Computed values

DFT (PBE) predicts that Ho2Ni12As7 in P-6 has a volume of 13.8 Å³ per atom.
DFT (r2SCAN) predicts that Co3PtGe2Si2 in Pm, monoclinic (-1% [001] uniaxial strain) has a volume of 13.0 Å³ per atom.
DFT (PBE) predicts that Hf3NbC4 in Pm-3m has a volume of 12.2 Å³ per atom.
DFT (PBEsol) predicts that cubic HfO2 (at 3 GPa) has a volume of 10.6 Å³ per atom. As measured, HfO2 (Fm-3m) at ambient pressure has a volume of 11.15 Å³/atom (diffraction).
PET-MAD-S 1.6 (machine-learned potential) predicts that Pb3HgCdSe5 in Imm2, orthorhombic has a volume of 35.3 Å³ per atom.
r²SCAN+D3(BJ) gives trigonal Se a volume of 26.7 Å³ per atom. Experimentally, it has a volume of 27.26 Å³/atom (diffraction).
rev-vdW-DF2 gives MoNb3Se8 in Pmm2, orthorhombic a volume of 21.6 Å³ per atom.
GFN1-xTB (tight binding) gives CSi9 in I-4m2, tetragonal a volume of 19.4 Å³ per atom.
DFT (r2SCAN) gives Al3Cu2 in P-3m1, trigonal ((0001) biaxial strain, ε = +1.6%) a volume of 14.9 Å³ per atom.
DFT (PBEsol) gives AlGa4InP6 in Cm, monoclinic a volume of 21.0 Å³ per atom.
PET-OMAD-S (machine-learned potential) predicts that ordered W0.375Mo0.625 in C2, monoclinic ((001) biaxial strain, ε = +1.2%) has a volume of 15.7 Å³ per atom.
SevenNet-l3i5 (machine-learned potential) gives CO2 in P6222, hexagonal a volume of 8.4 Å³ per atom. Experimentally, CO2 (Pa-3) has a volume of 14.82 Å³/atom (150 K, diffraction).
DFT (r2SCAN) gives 6H-SiC (P63mc starting geometry) a volume of 10.3 Å³ per atom. When SiC (P63mc) is measured, the volume is 10.36 Å³/atom (6-layer polytype, diffraction).
DFT (LDA) gives Ni2Pd3CoFe2 in Pmmm, orthorhombic a volume of 12.0 Å³ per atom.
DFT (PBEsol) predicts that wurtzite MgO in P63mc, hexagonal ((11-20) biaxial strain, ε = +3%) has a volume of 12.2 Å³ per atom. Measurements on unstrained MgO (Fm-3m) find a volume of 9.35 Å³/atom (300 K, diffraction).
PET-OMat-S (machine-learned potential) predicts that TiO2 in P3121 has a volume of 20.2 Å³ per atom. When TiO2 (P42/mnm) is measured, the volume is 10.40 Å³/atom (diffraction).